Simulation summary

At the r2SCAN level, Cl3 Co1 K1 [P63/mmc, no. 194] (remark: doubtful: the run may have ended in a false, metastable or unconverged electronic or spin state) shows a ΔEf of -1.51 eV atom⁻¹.

According to r²SCAN+D3(BJ)+SOC, the neutral boron interstitial in Au1 In1 Mg2 [P4/mmm, no. 123] (32-site supercell) has a DOS within ~0.4 eV of EF of 0.318 states/eV per atom.

At the HSE06 level, C1 N3 Nb2 Ti2 [P4mm, no. 99] shows a calculated energy band gap of 0.00 eV.

According to r²SCAN+SOC, the (110) facet of Ge1 La1 Pd2 Sb1 [P4/nmm, no. 129] (6.7-Å-thick slab) has a DOS within ~0.2 eV of EF of 0.733 states/eV per atom.

At the r2SCAN level, a tungsten atom occupying a scandium lattice site in In2 O1 Sc2 Y2 [I4/mmm, no. 139] (dopant: W, 25%) shows an a of 4.381 Å, a lattice constant c of 15.88 Å, an avg. dopant–NN distance (2 neighbors) of 2.198 Å and a ΔV_atom/V_atom of -3.109 %.

At the PBEsol level, Ge11C [C2] (remark: without LO-TO splitting) shows a highest optical phonon frequency at Γ of 565 cm^-1.

At the PBEsol level, Ba2SrTiAl2O9 [P-3m1] (remark: doubtful: the average over energy may be far from the value at the Fermi level itself, and can even change the other way) shows a DOS within ~0.4 eV of EF of 0.669 states/eV per atom.

At the r2SCAN level, the (110) facet of rock-salt PbTe [Fm-3m, no. 225] (13.7-Å-thick slab) shows an electron affinity χ of 3.82 eV. When PbTe (Fm-3m) is measured, the electron affinity is 4.6 eV (photoemission).